Computed values

formula  space group  system  theory  remark  result  measured
elpasolite Cs<sub>2</sub>AgBiBr<sub>6</sub>  -  -2.25% strain along [111], no Poisson relaxation  PET-MAD-S 1.6 (machine-learned potential)  -  energy relative to the unstrained cell 2.034 meV/atom; uniaxial stress, positive in tension -0.814 GPa  -
RhCu  P-6m2  on the lattice of NiCu  PBE+SOC  -  density of states within about 0.2 eV of the Fermi level 1.198 states/eV per atom; mean Fermi velocity 3.044 10⁵ m/s  -
Mo2C  Pbcn  -  DFT-PBEsol  -  volume 12.2 Å³ per atom  -
La<sub>2</sub>VCrO<sub>6</sub>  P4/mmm, no. 123  -  DFT-PBEsol  -  density of states within about 0.2 eV of the Fermi level 0.368 states/eV per atom; spin polarisation near the Fermi level 39.72 %; largest spin moment on one atom 2.484 μB  -
Sr2HfSnO6  Fm-3m  -  DFT-PBEsol  doubtful  hole mass (harmonic mean over directions) 1.171 m_e  -
ordered ZnS<sub>0.5</sub>Te<sub>0.5</sub>  P3m1, no. 156  -  DFT-PBEsol  -  calculated smallest direct gap 0.253 eV  -
GaAlN2  P3m1  -1% biaxial strain in the (0001) plane  HSE06@PBE  -  calculated smallest direct gap 3.904 eV  -
calcite-type FeBO<sub>3</sub>  -  ferromagnetically ordered  DFT-PBEsol  -  volume 9.0 Å³ per atom  FeBO3 (R-3c): volume 8.95 Å³/atom (diffraction)